At the PBEsol level, KB3S5 (#1) shows a G_VRH of 9.89 GPa, a Hill Young's modulus EH of 25.94 GPa, a νH of 0.311, a speed of sound (longitudinal, polycrystalline) of 4.145 km s⁻¹ and a transverse wave speed cT in a polycrystalline solid of 2.172 km s⁻¹. According to r2SCAN, HfTiPd2W2 (Imm2) (+0.75% uniaxial strain along [010]) has a distance from hafnium to the furthest atom in its first coordination sphere of 3.278 Å and a mean transverse normal strain of -0.201 %. According to PBEsol, NiCu2 (#164) (uniaxial strain ∥ [11-20]: +0.75%) (remark: without LO-TO splitting) has a highest-frequency Γ mode without LO–TO splitting of 265 cm^-1. According to HISS, NaAuCdSiS2Se2 (#1) (with the lattice vectors of NaAgCdSiS2Se2) has a calculated lowest direct band-gap energy E_dir of 3.034 eV. At the HSE06 level, ZnCuAg4 (#12) (remark: without LO-TO splitting) shows a highest-frequency Γ mode without LO–TO splitting of 177 cm^-1. At the SevenNet-l3i5 (machine-learned potential) level, ordered GeS0.5Te0.5 (#8) (remark: doubtful: it relaxed to a cell whose proportions differ from the given one's by over 8%) shows an average volume per atom of 25.0 Å^3/atom. According to PBEsol, CaAlGaTe4 (#40) has a formation energy per atom of -0.71 eV per atom. According to DD-r²SCANH, TiO2-II (Pbcn) (-1.5% biaxial strain in the (001) plane, other dimensions held) has a calculated lowest direct band-gap energy E_dir of 4.439 eV. When unstrained TiO2 (anatase, I41/amd) is measured, the smallest direct gap is 3.98 eV (experiment quoted from earlier work). According to PBEsol, GeC (P-6m2) (remark: without LO-TO splitting) has a highest-frequency Γ mode without LO–TO splitting of 921 cm^-1. According to PBEsol, Ca2PdIn (P4/mmm) has a lowest zone-centre optic mode frequency (negative when imaginary) of 69.31 cm^-1. At the r2SCAN level, NbNiGe (#129) shows an average volume per atom of 14.2 Å^3/atom. According to rVV10, VZr2S3Se3 (#156) (remark: without LO-TO splitting) has a highest-frequency Γ mode without LO–TO splitting of 336 cm^-1.